Computed values

[r²SCAN] La2ZnTiO6 (lanthanum zinc titanate) (P21/c): ρ_calc = 6.54 g cm⁻³, formation energy with respect to competing phases = -2 meV atom⁻¹, cohesive energy = 6.38 eV per atom
[r2SCAN+rVV10] Rb2Sn2O3 (C2/c): V/N = 23 Å^3/atom; vs experiment: Rb2Sn2O3 (R-3m): volume = 23.07 Å³/atom (diffraction)
[r2SCAN+rVV10] SiAsH (P21/m): ρ_calc = 2.98 g cm⁻³, formation energy with respect to competing phases = 68 meV atom⁻¹, cohesive energy = 3.41 eV per atom
[r²SCAN] PtBeSi (F-43m): solar absorption efficiency of a flat surface = 16 %, plasmonic quality factor −ε1/ε2 at 633 nm = 3.73, 633 nm reflectivity = 89 %, visible light transmission (VLT) at 10 nm film thickness = 50 %, variation of reflectance R with polarisation at 633 nm = 0 points, Ep,mid/Ep,max of the three principal plasma energies = 1
[r2SCAN+rVV10] SrSnGeSe3S (Ama2): V/N = 27 Å^3/atom
[r2SCAN with spin-orbit coupling] KNaO (P4/nmm): r2SCAN spin splitting at the valence band maximum = 0.000 meV, αR (VBM, r2SCAN) = 0.00 eV Å, r2SCAN spin splitting at the conduction band minimum = 0.000 meV, Rashba coupling strength αR at the bottom of the conduction band in r2SCAN = 0.00 eV Å, valley splitting Δv of the valence band edge at the r²SCAN level = 0.000 meV
[PBEsol] B1 scandium monosulfide, compare: structure: PBEsol equilibrium volume = 17.04 Å^3/atom, E_form at the PBEsol level = -2.009 eV per atom; vs experiment: volume = 17.23 Å³/atom (diffraction), formation enthalpy = -413 kJ/mol, or -2.14 eV/atom (powder, 298 K, mass-loss Knudsen effusion)
[r²SCAN] Nb7B6C3 (Cmmm): ρ_calc = 7.39 g cm⁻³, formation energy with respect to competing phases = -18 meV atom⁻¹, cohesive energy = 7.33 eV per atom, density of states at the Fermi energy = 0.18 per eV per atom
[r²SCAN] Ba2ZrTiO6 (Fm-3m): ρ_calc = 6.16 g cm⁻³, cohesive energy = 6.65 eV per atom
[a learned potential] Hg6In5 (P4/mmm), pair: Hg In: lowest antisite-pair formation energy from a machine-learning interatomic potential = 0.10 eV, relative energy of the lowest alternative ordering in a small cell (MLIP) = 3 meV atom⁻¹
[r²SCAN] LiZr2N3 (Immm): ρ_calc = 5.47 g cm⁻³, formation energy with respect to competing phases = -75 meV atom⁻¹, cohesive energy = 6.26 eV per atom
[r2SCAN+rVV10] NaInSBr2 (C2/c): V/N = 29 Å^3/atom
[phonons alone in r2SCAN, at 300 K] Nb2GaC MAX phase (P63/mmc): r2SCAN electron mean free path at room temperature = 6.0 nm
[r²SCAN] NaSbF6 (sodium hexafluoroantimonate(V)) (P312): total magnetic moment per atom = 0.0 μB/atom
[r2SCAN+rVV10] Na7Al3O8 (P-1): formation enthalpy = -2.4 eV per atom
[phonons alone in PBEsol, at 300 K] La3PdIn5 (P-62m): electron mean free path λ (300 K) = 6.4 nm
[r2SCAN+D4] As2O3Te2Cl8 (I-4): calculated band gap = 2.9 eV
[G0W0 with the Bethe-Salpeter equation (from r2SCAN)] In2(BF4)F (P-1) (remark: estimated for the indirect exciton, with the direct one at 4.29 eV): calculated optical band gap (G0W0-BSE) = 4.12 eV
[r²SCAN] Sr2LaNbO6 (P21): formation enthalpy = -3.3 eV per atom
[r2SCAN+rVV10] AlB (P63/mmc): V/N = 11 Å^3/atom
[r²SCAN] MgHfZr (P-3m1): total magnetic moment per atom = 0.0 μB/atom
[r²SCAN] K2Cu3Se3 (P-62m), wavelength: 633, thickness: 10: color coordinate b* = -16, chroma C* = 16, solar absorption efficiency of a flat surface = 64 %, visible light transmission (VLT) at 10 nm film thickness = 96 %, width of the hyperbolic energy window = 1.08 eV, variation of reflectance R with polarisation at 633 nm = 11 points
[r²SCAN] KHgAsO4 (Fdd2): V/N = 15 Å^3/atom
[HSE06] zinc-blende magnesium selenide (F-43m): calculated band gap = 3.7 eV; vs experiment: band gap = 4.05 eV (zinc blende, 300 K)